DFT results

| compound | symmetry | system | measured | theory | remark | mean atomic volume [Å3/atom] |
|---|---|---|---|---|---|---|
| Hg8SeTe7 | Pmm2, No. 25 | - | - | SCAN+rVV10 | - | 33.2 |
| La2Zn5Ga3 | P-4m2 | - | - | HSE06 | - | 20.0 |
| C6H6N2OS2 | P2_1, No. 4 | - | volume 11.79 Å³/atom (203 K, diffraction) | vdW-DF2 | - | 11.9 |
| Hf5Tl2N3 | R-3m, No. 166 | - | - | vdW-DF2 | - | 17.1 |
| ZnSnSb2 | I-42d | - | - | PBEsol | - | 31.1 |
| CuClI | P-1, No. 2 | uniaxial [100] strain of +1.5% | - | r2SCAN+D3(BJ) | - | 25.9 |
| Cd5Cu | P4/mmm, No. 123 | - | - | TM | - | 18.9 |
| Cs4Au2AsP | Amm2 | -2.4% uniaxial strain along [100] | - | r2SCAN | - | 35.8 |
| CaBr2 | Pnma, No. 62 | - | CaBr2 (Pnnm): volume 32.74 Å³/atom (diffraction) | LDA | doubtful: it relaxed to a cell whose proportions differ from the given one's by over 8% | 29.6 |
| In2Ga2SSe3 | Pm | -2.4% biaxial strain in the (001) plane | - | rev-vdW-DF2 | - | 25.6 |
| V8CrMo3 | C2/m, No. 12 | - | - | HSE06 | - | 13.5 |
| Zn5HgO6 | C2/m, No. 12 | - | - | MACE-MPA-0 (machine-learned potential) | - | 11.1 |
| Au2Cu3NiSn2 | Amm2, No. 38 | - | - | r2SCAN+rVV10 | - | 15.4 |
| Pb2TeS | P4/mmm, No. 123 | - | - | AM05 | - | 30.4 |
| Pd3Ge | I4/mcm, No. 140 | under 9 GPa | - | r2SCAN | - | 14.3 |
| B5PAs4 | R3m, No. 160 | - | - | r2SCAN | - | 13.3 |
| C4H9NO4S | Pc | - | volume 9.66 Å³/atom (133 K, diffraction) | HSE06+D3 | - | 9.4 |
| IrCu4Ag | P3m1, No. 156 | uniaxial [11-20] strain of +2% | - | SevenNet-l3i5 (machine-learned potential) | - | 13.6 |
| NaNbO3 | Pm-3m | at 2 GPa | NaNbO3 (Pm-3m) at ambient pressure: volume 12.24 Å³/atom (diffraction) | r2SCAN+D3(BJ) | - | 12.1 |
| Mn5Co6Ga | Cmmm, No. 65 | - | - | r2SCAN | - | 11.4 |
| V2GaSi | P6_3/mmc, No. 194 | - | - | LDA | - | 14.3 |
| Sc2Cu2Al2InSn | Cmmm, No. 65 | biaxially strained by +0.75% in the (100) plane | - | r2SCAN | - | 17.9 |
| Be2Zn3S5 | R3m, No. 160 | - | - | r2SCAN | - | 17.5 |
| Mg5NiIn | P4/mmm, No. 123 | biaxially strained by +1.5% in the (001) plane | - | PET-OMat-S (machine-learned potential) | - | 21.0 |
| PrRhNiGeSb | P4/nmm, No. 129 | - | - | PBEsol | - | 18.1 |
| Au2SbSe | R-3m | - | - | r2SCAN | - | 21.7 |
| SrLuF5 | Immm, No. 71 | - | - | r2SCAN | - | 19.2 |
| pilsenite (Bi4Te3) | - | - | volume 34.22 Å³/atom (diffraction) | LAK | - | 39.5 |
| Ba5Ga | P4/mmm, No. 123 | - | - | optPBE-vdW | - | 52.0 |
| C12H7NO3 | P-1, No. 2 | - | volume 10.20 Å³/atom (293 K, diffraction) | HSE06+D3 | - | 10.0 |
| Co3Pt3Cu | Cm | - | - | r2SCAN | - | 13.1 |
| Au4Ni | I4/mmm, No. 139 | - | - | PBEsol | - | 15.6 |